Computed values

rhombohedral Cl1 Li1 Se1 Zn1 (#160) was studied in HSE06, where its calculated Eg^dir equals 3.270 eV.

Within DD-r²SCANH, tetragonal Al1 B1 O4 Zn1 (#82) (-1.6% isotropic strain within the (001) plane) is found to have a calculated Eg^dir of 8.466 eV.

monoclinic Cd2 Pb2 S3 Te1 (#6) (+3% [010] uniaxial strain) was studied in PBEsol, where its calculated Eg^dir equals 1.374 eV.

rhombohedral As1 B4 P2 Sb1 (#160) (at 6 GPa) was studied in HSE06, where its calculated Eg^dir equals 2.534 eV.

orthorhombic Cd1 Mg1 S2 (#31) (+1.2% [001] uniaxial strain) was studied in r²SCAN+D3(BJ)-ATM, where its calculated Eg^dir equals 2.519 eV.

tetragonal Cl1 O2 Pb1 Y1 (#107) (lattice parameters set to LaPbO2Cl values) was studied in HSE06, where its calculated Eg^dir equals 4.136 eV.

Within r²SCAN0, zircon-type ScAsO4 (I41/amd) is found to have a calculated Eg^dir of 7.133 eV.

Within WC, orthorhombic Ge1 Hf1 O8 Si2 (#71) is found to have a calculated Eg^dir of 2.046 eV.

Within PBE0, LaCoH6 (R-3m) (-1% biaxial strain in the (0001) plane) is found to have a calculated Eg^dir of 4.136 eV.

tetragonal Nb1 Rb1 Se4 Tl2 (#121) was studied in vdW-DF-cx, where its calculated Eg^dir equals 1.918 eV.

Ga2SiTe (I-42d) was studied in PBEsol, where its calculated Eg^dir equals 0.878 eV.

Within HSE06, KScSSe (P3m1) is found to have a calculated Eg^dir of 3.054 eV.

Within MS0, orthorhombic Al2 In3 P4 Sb1 (#44) is found to have a calculated Eg^dir of 1.008 eV.

Within DD-PBE0, monoclinic As1 O4 Ta1 (#8) is found to have a calculated Eg^dir of 4.752 eV.

CsTaAs2 (I-42d) was studied in rSCAN, where its calculated Eg^dir equals 0.429 eV.

cubic C (#227) (+4.5% [110]/[001] shear strain) was studied in DD-r²SCANH, where its calculated Eg^dir equals 6.373 eV. Experiment gives unstrained C (diamond, Fd-3m) a smallest direct gap of 7.4 eV (single crystal, 300 K, type IIa, optical).

In2GaP2Sb (I-4m2) (at 0.5 GPa) was studied in GW (G0W0@HSE06), where its calculated Eg^dir equals 0.986 eV.

Within LDA, orthorhombic Au1 O1 S1 Y1 (#67) is found to have a calculated Eg^dir of 0.209 eV.

orthorhombic O2 Te1 (#19) was studied in PBEsol, where its calculated Eg^dir equals 2.959 eV. When O2 Te1 (alpha-O2 Te1 (paratellurite), P41212) is measured, the smallest direct gap is 3.79 eV (powder, diffuse reflectance spectroscopy).

trigonal Ga1 H1 Na1 Sb1 (#156) was studied in PBEsol, where its calculated Eg^dir equals 1.056 eV.

rhombohedral Cd1 Hf1 O3 (#148) (+1.6% isotropic strain within the (10-10) plane) was studied in r²SCAN+SOC, where its calculated Eg^dir equals 3.520 eV.

Within HSE06, trigonal Bi2 Ge2 S5 (#164) is found to have a calculated Eg^dir of 1.040 eV.

Within MS1, rhombohedral Ca2 O1 S1 (#166) is found to have a calculated Eg^dir of 3.689 eV.

Within HSE06, Ba3NiO4 (I4/mmm) is found to have a calculated Eg^dir of 3.649 eV.

orthorhombic Hg2 S2 Te3 Zn3 (#44) was studied in HSE06, where its calculated Eg^dir equals 0.704 eV.

Within PBEsol, tetragonal Ca1 Cd1 K2 Sb2 (#115) is found to have a calculated Eg^dir of 0.761 eV.

orthorhombic Mg3 S1 Te2 (#44) was studied in evGW0@r²SCAN, where its calculated Eg^dir equals 3.809 eV.

B2PAs (I-42d) (-3% uniaxial strain along [110]) was studied in PBEsol+D3, where its calculated Eg^dir equals 0.870 eV.

Within LAK, orthorhombic Ga1 N3 Sc2 (#71) (+1.2% isotropic strain within the (001) plane) is found to have a calculated Eg^dir of 2.404 eV.

orthorhombic Al2 Ga1 N3 (#71) was studied in evGW0@r²SCAN, where its calculated Eg^dir equals 4.685 eV. Measurements on Al2 Ga1 N3 (alloy, P63mc) find a band gap of 4.87 eV (film, optical transmittance and reflectance).

Within HSE06, MgCdSe2 (R3m) is found to have a calculated Eg^dir of 2.281 eV.

dehydroxylated pyrophyllite (Al2Si4O11) (P-1) (-1.5% uniaxial strain along [010]) was studied in mBJ, where its calculated Eg^dir equals 6.848 eV.